Calculated properties

NiAs-type platinum monobismuthide [P6_3/mmc, hexagonal] | r²SCAN | mean density of states in a window of roughly ±0.2 eV centred on E_F: 0.439 states/eV per atom | Fermi-surface average of v_F: 9.349 10⁵ m/s
Hg2S [Pn-3m, cubic] | LAK (remark: doubtful) | mean density of states in a window of roughly ±0.2 eV centred on E_F: 0.703 states/eV per atom
RuTa2N3 [P-62m, hexagonal] | AM05 | mean density of states in a window of roughly ±0.2 eV centred on E_F: 0.418 states/eV per atom
RuCoSi2 [P4/mmm] | r²SCAN | mean density of states in a window of roughly ±0.2 eV centred on E_F: 0.427 states/eV per atom | Fermi-surface average of v_F: 4.025 10⁵ m/s
CsCl-type CuPd, +2.4% biaxial strain in the (001) plane | PBE (remark: doubtful) | mean density of states in a window of roughly ±0.2 eV centred on E_F: 0.697 states/eV per atom
La3ScN [Pm-3m] | PBEsol | mean density of states in a window of roughly ±0.2 eV centred on E_F: 1.071 states/eV per atom | G_H: 34.49 GPa | Young's modulus E in the Hill approximation: 87.06 GPa | single-crystal elastic constant C11: 105.6 GPa | single-crystal elastic constant C12: 38.63 GPa | single-crystal elastic constant C44: 35.17 GPa
fluorite-type niobium dihydride [Fm-3m, cubic], +2.4% uniaxial strain along [001] | PBE | mean density of states in a window of roughly ±0.2 eV centred on E_F: 0.334 states/eV per atom | Fermi-surface average of v_F: 5.396 10⁵ m/s
AuCu3-type In3Y | LDA | mean density of states in a window of roughly ±0.2 eV centred on E_F: 0.438 states/eV per atom | Fermi-surface average of v_F: 7.163 10⁵ m/s
Mg2SrSi2 [P-3m1, trigonal] | PBEsol | mean density of states in a window of roughly ±0.2 eV centred on E_F: 0.923 states/eV per atom | single-crystal elastic constant C11: 51.98 GPa | single-crystal elastic constant C12: 43.40 GPa | single-crystal elastic constant C13: 35.45 GPa | single-crystal elastic constant C33: 50.33 GPa | single-crystal elastic constant C44: 22.64 GPa
TaTiN2 [P-6m2, hexagonal] | LDA (VWN) | mean density of states in a window of roughly ±0.2 eV centred on E_F: 0.439 states/eV per atom | Fermi-surface average of v_F: 3.906 10⁵ m/s
hcp Ag [P63/mmc] | r²SCAN | mean density of states in a window of roughly ±0.2 eV centred on E_F: 0.277 states/eV per atom | Fermi-surface average of v_F: 13.75 10⁵ m/s
ditantalum silicide [I4/mcm, tetragonal] | PBEsol | mean density of states in a window of roughly ±0.2 eV centred on E_F: 0.548 states/eV per atom | unscreened plasma energy averaged over polarisation directions: 3.404 eV | intraband plasma energy for polarisation parallel to the basal plane: 3.129 eV | unscreened plasma frequency along c: 3.897 eV | bulk resistivity × MFP, directional mean: 17.91 10⁻¹⁶ Ω m² | resistivity–mean free path product in the basal plane: 19.31 10⁻¹⁶ Ω m²
Pd3Mo [I4/mmm, tetragonal], on the lattice of NbPd3 | LDA (VWN) | mean density of states in a window of roughly ±0.2 eV centred on E_F: 0.810 states/eV per atom | Fermi-surface average of v_F: 3.574 10⁵ m/s
face-centered cubic titanium, at 8 GPa | LDA | mean density of states in a window of roughly ±0.2 eV centred on E_F: 1.538 states/eV per atom | Fermi-surface average of v_F: 3.890 10⁵ m/s | unscreened plasma energy averaged over polarisation directions: 6.555 eV | bulk resistivity × MFP, directional mean: 4.828 10⁻¹⁶ Ω m² [observed: Ti (P63/mmc) at ambient pressure: plasma energy = 2.52 eV (Drude fit by eye to infrared optical constants)]
L12 Ag3Mg [Pm-3m, cubic], -1.6% biaxial strain in the (001) plane | PBEsol | mean density of states in a window of roughly ±0.2 eV centred on E_F: 0.276 states/eV per atom | Fermi-surface average of v_F: 12.03 10⁵ m/s | unscreened plasma energy averaged over polarisation directions: 8.720 eV | intraband plasma energy for polarisation parallel to the basal plane: 8.622 eV | unscreened plasma frequency along c: 8.913 eV | bulk resistivity × MFP, directional mean: 8.451 10⁻¹⁶ Ω m²
purple plague (AuAl2) [Fm-3m, cubic], +2% biaxial strain in the (001) plane | PBEsol | mean density of states in a window of roughly ±0.2 eV centred on E_F: 0.304 states/eV per atom | Fermi-surface average of v_F: 10.57 10⁵ m/s | unscreened plasma energy averaged over polarisation directions: 7.527 eV | intraband plasma energy for polarisation parallel to the basal plane: 7.636 eV | unscreened plasma frequency along c: 7.303 eV | bulk resistivity × MFP, directional mean: 10.28 10⁻¹⁶ Ω m²
C15 V2Zr [Fd-3m, cubic] | optB88-vdW | mean density of states in a window of roughly ±0.2 eV centred on E_F: 1.661 states/eV per atom
TiMoHf2N4 [I4/mmm, tetragonal] | rev-vdW-DF2 | mean density of states in a window of roughly ±0.2 eV centred on E_F: 0.576 states/eV per atom
WTaN2 [P-6m2, hexagonal] | r²SCAN | mean density of states in a window of roughly ±0.2 eV centred on E_F: 0.407 states/eV per atom | Fermi-surface average of v_F: 5.540 10⁵ m/s
RhMoWTa [F-43m, cubic] | vdW-DF-cx | mean density of states in a window of roughly ±0.2 eV centred on E_F: 1.242 states/eV per atom | Fermi-surface average of v_F: 3.105 10⁵ m/s
alpha-tin, +2.4% biaxial strain in the (111) plane, other dimensions held | r2SCAN+rVV10 | mean density of states in a window of roughly ±0.2 eV centred on E_F: 0.049 states/eV per atom | energy difference ΔE with respect to the unstrained lattice: 12.92 meV atom⁻¹ | ⟨σ_∥⟩ (tension positive): 2.310 GPa
TiNbCN [P3m1, trigonal] | WC | mean density of states in a window of roughly ±0.2 eV centred on E_F: 0.448 states/eV per atom | Fermi-surface average of v_F: 3.278 10⁵ m/s
fcc iridium, +2.4% uniaxial strain along [001] | PBE | mean density of states in a window of roughly ±0.2 eV centred on E_F: 0.976 states/eV per atom | Fermi-surface average of v_F: 7.586 10⁵ m/s | unscreened plasma energy averaged over polarisation directions: 10.33 eV | intraband plasma energy for polarisation parallel to the basal plane: 10.29 eV | unscreened plasma frequency along c: 10.43 eV | bulk resistivity × MFP, directional mean: 3.751 10⁻¹⁶ Ω m² [observed: Ir (Fm-3m): product of resistivity and mean free path = 3.8 10⁻¹⁶ Ω m² (film, 295 K, by Fuchs' model, Fuchs-Sondheimer fit of resistivity against thickness)]
CdCu [P4/mmm, tetragonal] | MS2 | mean density of states in a window of roughly ±0.2 eV centred on E_F: 0.258 states/eV per atom | Fermi-surface average of v_F: 13.74 10⁵ m/s
hexagonal tungsten carbide [P-6m2, hexagonal], -2.4% uniaxial strain along [0001] | PBE | mean density of states in a window of roughly ±0.2 eV centred on E_F: 0.161 states/eV per atom | Fermi-surface average of v_F: 5.345 10⁵ m/s | unscreened plasma energy averaged over polarisation directions: 3.474 eV | intraband plasma energy for polarisation parallel to the basal plane: 3.728 eV | unscreened plasma frequency along c: 2.897 eV | bulk resistivity × MFP, directional mean: 22.87 10⁻¹⁶ Ω m²
niobium nitride [P-62m, hexagonal] | WC | mean density of states in a window of roughly ±0.2 eV centred on E_F: 0.144 states/eV per atom
Ni3Si [Pm-3m], +1.6% uniaxial strain along [111] | PBEsol (remark: doubtful) | mean density of states in a window of roughly ±0.2 eV centred on E_F: 0.462 states/eV per atom
rock-salt zirconium carbide | PBEsol | mean density of states in a window of roughly ±0.2 eV centred on E_F: 0.154 states/eV per atom | Fermi-surface average of v_F: 5.585 10⁵ m/s | unscreened plasma energy averaged over polarisation directions: 3.211 eV | bulk resistivity × MFP, directional mean: 30.50 10⁻¹⁶ Ω m²
VSe [P63/mmc] | PBEsol (remark: not the ground state) | mean density of states in a window of roughly ±0.2 eV centred on E_F: 1.009 states/eV per atom | Fermi-surface average of v_F: 2.511 10⁵ m/s | spin polarisation of the electronic states near the Fermi level: 43.31 % | largest atomic spin magnetic moment: 1.693 Bohr magnetons
VTa2TiC4 [P4/mmm, tetragonal] | r²SCAN | mean density of states in a window of roughly ±0.2 eV centred on E_F: 0.389 states/eV per atom
TiCd [P4/nmm], +2% biaxial strain in the (001) plane | r²SCAN | mean density of states in a window of roughly ±0.2 eV centred on E_F: 0.628 states/eV per atom | Fermi-surface average of v_F: 3.377 10⁵ m/s | unscreened plasma energy averaged over polarisation directions: 3.991 eV | intraband plasma energy for polarisation parallel to the basal plane: 4.114 eV | unscreened plasma frequency along c: 3.732 eV | bulk resistivity × MFP, directional mean: 15.90 10⁻¹⁶ Ω m²
diniobium carbide [P-3m1, trigonal], at 3 GPa | PBE+rVV10L | mean density of states in a window of roughly ±0.2 eV centred on E_F: 0.454 states/eV per atom | Fermi-surface average of v_F: 3.086 10⁵ m/s